Calculated properties

* hcp In: GGA-PBEsol density of states within about 0.2 eV of the Fermi level 0.476 states/eV per atom, mean Fermi velocity 13.32 10⁵ m/s
* LaCrO4 [I41/a], spins ferromagnetic: GGA-PBEsol formation energy -2.68 eV/atom
* H6SeSBr2 [R3m, no. 160], +0.5% biaxial strain in the (0001) plane: LDA theoretical band gap 3.98 eV
* SnGeBi4Se8 [R3m, no. 160]: MACE-MPA-0 (machine-learned potential) formation energy -0.31 eV/atom
* C20H18 [C2]: r2SCAN+D3(BJ) mean electron effective mass 3.05 m_e
* Tl2Pd3Se4 [Fmmm]: GGA-PBEsol volume 23.0 Å³/atom
* HfTeSe4 [C2/m, no. 12]: rev-vdW-DF2 bulk modulus 32 GPa
* C6H7NSe3 [P21/m]: HISS (remark: doubtful) hole mass (harmonic mean over directions) 1.229 m_e
* SnPbAs2 [R3m, no. 160], +2.4% shear strain between [11-20] and [1-100]: LDA density of states within about 0.2 eV of the Fermi level 0.467 states/eV per atom, mean Fermi velocity 7.760 10⁵ m/s
* LaAlP2O6 [R-3m]: HSE theoretical band gap 4.25 eV
* GaTaO4 [P-421m]: HSE volume 10.8 Å³/atom
* Au3Mg [I4/mmm]: BEEF-vdW density of states within about 0.2 eV of the Fermi level 0.297 states/eV per atom, mean Fermi velocity 12.34 10⁵ m/s
* C8H6N2O2Te4 [P-1], at 2 GPa: LDA theoretical band gap 0.00 eV
* MnTe2 [Cmce, no. 64], +0.8% biaxial strain in the (001) plane: LDA volume 23.3 Å³/atom; vs experimental value: unstrained MnTe2 (Pa-3): volume = 27.89 Å³/atom (diffraction)
* GeSi6C6Sn [R3m, no. 160]: MACE-MPA-0 (machine-learned potential) formation energy 0.10 eV/atom
* Hg3CdS4 [Amm2, no. 38]: r²SCAN formation energy -0.34 eV/atom
* Ge3S2Te4 [P3m1, no. 156], at 2 GPa: HSE density of states within about 0.2 eV of the Fermi level 0.461 states/eV per atom
* Ta2MoGe2Si4 [C2, no. 5]: PET-OMat-S (machine-learned potential) shear modulus (Hill average) 120.0 GPa, Young's modulus (Hill average) 293.8 GPa, Poisson's ratio (Hill average) 0.225, longitudinal speed of sound in a polycrystal 6.170 km/s, transverse speed of sound in a polycrystal 3.676 km/s, elastic Debye temperature 492.7 K
* HgIn4Sb4Te [R3m, no. 160]: GGA-PBEsol formation energy -0.09 eV/atom
* InAl2C [R-3m]: GGA-PBEsol (remark: without LO-TO splitting) highest zone-center phonon frequency 551 cm-1
* C8H6I4 [P-1, no. 2], at 4.5 GPa: DD-r2SCANH theoretical band gap 3.31 eV
* Ca3MgZn2N2As2 [Pm, no. 6], on the lattice of Ca3CdZn2N2As2: r²SCAN onset of strong absorption (10 per μm) 2.407 eV, reflectance at 589 nm 31.26 %, refractive index at 589 nm 3.529, extinction coefficient at 589 nm 0.157, refractive index at 193 nm 1.587, extinction coefficient at 193 nm 1.770
* Cr2SnC [R3m]: HISS net magnetic moment 1.63 μB/atom
* InAlPSb [P-4m2, no. 115]: r²SCAN hole mass (harmonic mean over directions) 0.169 m_e, shear modulus (Hill average) 32.98 GPa, Young's modulus (Hill average) 83.98 GPa, elastic constant C11 113.7 GPa, elastic constant C12 25.68 GPa